First-principles data

Compound	Symmetry	Case	measured	Method	Atomic volume [Å3/atom]
IrAl3	P63/mmc	-1.5% biaxial strain in the (0001) plane	-	r2SCAN+SOC	14.9
HfPtSi	F-43m	+0.75% biaxial strain in the (111) plane	unstrained HfPtSi (Pnma): volume = 15.91 Å³/atom (diffraction)	rSCAN	18.7
LuCu2Si2	I4/mmm	-	-	rev-vdW-DF2	15.2
hafnium orthosilicate	I4₁/amd	-	volume = 10.73 Å³/atom (diffraction)	r2SCAN	10.7
face-centered cubic hafnium metal	-	-	Hf (P63/mmc): volume = 22.38 Å³/atom (diffraction)	PBEsol	21.6
beta-cristobalite SiO2	I-42d	at 2 GPa	SiO2 (P3121) at ambient pressure: volume = 12.56 Å³/atom (diffraction)	r2SCAN	13.9
Be1 Se1 Te1 Zn1	P3m1	+1.5% (0001) biaxial strain	-	LDA	21.9
wurtzite zinc(II) sulfide	-	-3% (0001) biaxial strain	unstrained ZnS (P63mc): volume = 19.81 Å³/atom (diffraction)	CHGNet 0.3.0 (machine-learned potential)	19.6